Within vdW-DF2, Tc2CaO8 in P-3m1 is found to have a formation energy per atom of -2.23 eV/atom.
Ag2Rb3I5 in Immm was studied in GGA-PBEsol, where its me* equals 0.26 mₑ.
Within HSE06 hybrid DFT, Rh2MnTa in P4/mmm (remark: doubtful: it relaxed to a cell whose proportions differ from the given one's by over 8%) is found to have an atomic volume of 14.9 Å³/atom.
Within MACE-MPA-0 (machine-learned potential), CdCu2SiSe2Te2 in C2 is found to have a formation energy per atom of -0.29 eV/atom.
Within r2SCAN meta-GGA, Al3NPAs in Imm2 (+1% uniaxial strain along [010], other dimensions held) is found to have a calculated electronic band gap of 0.85 eV.
ZrTiZn in I4mm was studied in PET-OMat-S (machine-learned potential), where its atomic volume equals 18.4 Å³/atom.
In3Sb2 in P-3m1 was studied in OFR2, where its density of states within about 0.2 eV of the Fermi energy equals 0.359 states/eV per atom.
Within PET-OMat-S (machine-learned potential), GaZnLa2 in P4/mmm (remark: without LO-TO splitting) is found to have an ω_max(Γ) of 115 1/cm.
Within r2SCAN meta-GGA, TlSe-type InGaTe2 in I4/mcm (-1% biaxial strain in the (110) plane) is found to have a lattice parameter a of 8.530 Å, a cell length c of 6.717 Å, a ρ of 5.977 g/cc, a mean NN distance of 2.824 Å, a shortest center-to-vertex distance in the In coordination polyhedron of 3.359 Å and a distance from In to its farthest first-shell neighbor of 3.601 Å.
Within HSE06 hybrid DFT, VAu in P4/nmm is found to have a total magnetic moment per atom of 0.59 μB per atom.
Within AM05, wolframite-type NbScO4 is found to have a calculated electronic band gap of 3.46 eV. As measured, NbScO4 (P2/c) has a band gap of 4.8 eV (monoclinic wolframite-type, powder, UV-vis diffuse reflectance).
CdZn2S2Se in Imm2 was studied in GGA-PBEsol, where its lowest zone-center optical phonon frequency (negative if imaginary) equals 54.65 1/cm.
MgSr2BaSi2O8 in P-3m1 was studied in r2SCAN+rVV10, where its atomic volume equals 13.0 Å³/atom.
Within PET-OMat-S (machine-learned potential), B3As2Sb in Imm2 (+1.2% biaxial strain in the (010) plane) is found to have an atomic volume of 15.7 Å³/atom.
GaAgPtPd in I4/mmm was studied in vdW-DF3-opt2, where its density of states within about 0.4 eV of the Fermi energy equals 0.277 states/eV per atom and its energy of mixing ΔE_mix (reference states: Pt2AgGa and Pd2AgGa, both in space group P4/mmm) equals -12.04 meV atom⁻¹.
Ti2BTe in R-3m (on the lattice of Hf2BTe) was studied in HSE06 hybrid DFT, where its calculated electronic band gap equals 0.00 eV.
SnCdO3 in P2_1/m (-0.75% uniaxial strain along [010]) was studied in r2SCAN+D3(BJ) (remark: without LO-TO splitting), where its ω_max(Γ) equals 690 1/cm.
ScLu3B8 in P6/mmm was studied in GGA-PBEsol, where its calculated electronic band gap equals 0.00 eV.
NbCa5O6 in C2/m (+2.4% uniaxial strain along [100]) was studied in r2SCAN meta-GGA, where its lowest zone-center optical phonon frequency (negative if imaginary) equals 87.29 1/cm.
Within WC, CsCl-type CsI in Pm-3m (remark: doubtful: the result may owe much to the strain of another method's geometry) is found to have a calculated lowest direct band-gap energy E_dir of 3.734 eV. Experimentally, it has a band gap of 6.1 eV (CsCl type).
Within PBE0, CaSrNBr in P-3m1 is found to have a calculated electronic band gap of 3.83 eV.
Within HSE06 hybrid DFT, In2Ni4YLa in P-6m2 (remark: without LO-TO splitting) is found to have an ω_max(Γ) of 209 1/cm.
Within rVV10, ScY3S6 in Cm is found to have a hole effective mass mh* harmonically averaged over directions of 0.978 mₑ, a Hill shear modulus of 18.17 GPa, a polycrystalline Young's modulus (Hill) of 47.14 GPa, a highest Γ-point phonon frequency of the simulation cell of 315.9 1/cm, an energy of mixing ΔE_mix (reference states: Sc2S3 and Y2S3, both in space group P-3m1) of 12.33 meV atom⁻¹ and a ν (Hill average) of 0.297.
Within r2SCAN meta-GGA, SnIn2CdO6 in R3 (-1.5% uniaxial strain along [1-100]) is found to have a ΔE vs. the undeformed cell of 1.653 meV atom⁻¹ and a uniaxial normal stress (compression negative) of -2.741 GPa.
Within HSE06 hybrid DFT, InScNa2I4Br2 in P-1 is found to have a calculated lowest direct band-gap energy E_dir of 2.809 eV.
SrBa4Te5 in I4/mmm was studied in rev-vdW-DF2, where its formation energy per atom equals -1.81 eV/atom.
Within GGA-PBEsol, W3MoO12 in Cm (remark: doubtful) is found to have a hole effective mass mh* harmonically averaged over directions of 1.744 mₑ.
SnCdSSe in P-6m2 (on the lattice of CdPbSSe) was studied in GGA-PBEsol, where its lowest zone-center optical phonon frequency (negative if imaginary) equals 28.86 1/cm.
Within r2SCAN+D3(BJ), Ba4SbI2Cl3 in Cm is found to have an atomic volume of 43.1 Å³/atom.
Within HISS, InK2RbCl4 in P2/m (+1.5% biaxial strain in the (001) plane) is found to have a calculated lowest direct band-gap energy E_dir of 4.709 eV.
Within r2SCAN meta-GGA, CaGeN in P4/nmm (+3% uniaxial strain along [001]) is found to have an avg. transverse strain εT of -0.551 %.
Within HSE06 hybrid DFT, hexagonal Mn3Ge (-0.75% uniaxial strain along [0001]) (remark: without LO-TO splitting) is found to have an ω_max(Γ) of 241 1/cm.